Simulation summary

CsPaSe3 in Pm-3m, element: Cs by PBEsol, harmonic => one-dimensional root mean square displacement of cesium atoms at 0 K (PBEsol) 0.0518 Å, one-dimensional root mean square displacement of cesium atoms at 298 K (PBEsol) 0.157 Å
TiFeBa2O6 in R-3m, #166 by r2SCAN => maximum local moment m_max 3.94 μ_B, saturation magnetic polarisation Js 0.00 T, energy gain of the FM state over the most stable alternative spin configuration -10 meV per magnetic atom
Th2AcH6 in I4/mmm, #139 by r²SCAN+rVV10 => density ρ 8.82 g/cm^3, energy above the convex hull of competing phases -7 meV atom⁻¹, cohesive energy of the solid 4.04 eV atom⁻¹, DOS(EF) 0.20 per eV per atom
CoK2Te2 in Ibam, #72, double counting: following, kelvin: 600 by PBEsol+DMFT at 600 K => magnetic-ion contribution to the states at the poorer edge of that gap 58 %
Mn2CoO4 in Imma, #74 by r²SCAN+U+rVV10 => E_f -1.78 eV atom⁻¹
SnFe3Sb2 in Cmmm, #65 by PBEsol => density ρ 8.68 g/cm^3, DOS(EF) 0.61 per eV per atom
InLi3 in C2/m, #12 by PBE => E_f -0.25 eV atom⁻¹
BeOsZr in P-62m, #189 by r2SCAN => density ρ 10.47 g/cm^3, energy above the convex hull of competing phases 315 meV atom⁻¹, cohesive energy of the solid 6.10 eV atom⁻¹, DOS(EF) 0.68 per eV per atom
Hg3Cs2S4 in C2/c, #15, spin polarization neglected by r²SCAN+rVV10 => density ρ 6.12 g/cm^3, cohesive energy of the solid 2.49 eV atom⁻¹
Pt4Ru4Sb in Cmmm, #65, compare: mixture by LDA against the same mixture => energy above the competing phase assemblage in the local-density approximation 45 meV atom⁻¹
MoCoCl6 in C2, #5 by r²SCAN+U (remark: the magnetic order is undecided) => net magnetization 0.00 Bohr magnetons per atom
SnCdBaTe4 in I-4, #82 by r2SCAN => Debye average elastic wave velocity (vm) 1.58 km/s, max. P-wave velocity VP over all directions 2.69 km/s, minimum acoustic velocity v_min over all propagation directions 1.26 km/s, acoustic impedance Z (polycrystal) 13.4 MRayl, Cahill–Watson–Pohl κL,min at room temperature 0.26 W m⁻¹ K⁻¹
PtMnSb in F-43m, #216, transition: Curie by r²SCAN linear response => Weiss temperature from linear-response exchange parameters 867 K, spin-wave bandwidth (linear response) 142 meV [lab value: Curie-Weiss temperature = 670 K]
ZrCl3 in R-3c by r²SCAN+rVV10 => E_f -2.00 eV atom⁻¹ [lab value: ZrCl3 (phase not stated): formation enthalpy = -719.6 kJ/mol]
CdNa2Se2 in C2/c, #15 by HSE06 => calculated bandgap energy 2.35 eV
chalcopyrite MgGeP2 by r²SCANh => E_f -0.41 eV atom⁻¹
EuMg2As2 in P-3m1 by the Hubbard-I limit (on PBEsol, with multiplets scaled to measurement) => f-ion valence in the Hubbard-I approximation 2
Ta7Te4 in I-4m2, #119 by PBE => net magnetization 0.00 Bohr magnetons per atom
AlPtIrUSi in P4/nmm, #129 by r2SCAN => calculated bandgap energy 0.00 eV
Be3(BO3)F3 in Cmc21 by r2SCAN => calculated minimum direct energy gap 7.51 eV
B2 PbSe by r²SCAN+rVV10 => G-modulus 17 GPa, Young's modulus of elasticity 46 GPa [lab value: PbSe (clausthalite, Fm-3m): Young's modulus = 66.9 GPa; PbSe (rock salt, Fm-3m): shear modulus = 25.3 GPa (ultrasonic sound velocity)]
Os3Ir4CeO12 in P-1, #2 by r²SCAN+U (remark: the magnetic order is undecided) => net magnetization 0.20 Bohr magnetons per atom
FeBrCl in P63mc, #186 by r²SCAN+rVV10 => net magnetization 0.00 Bohr magnetons per atom
PtMnO3 in R-3, #148 by r2SCAN => calculated bandgap energy 1.22 eV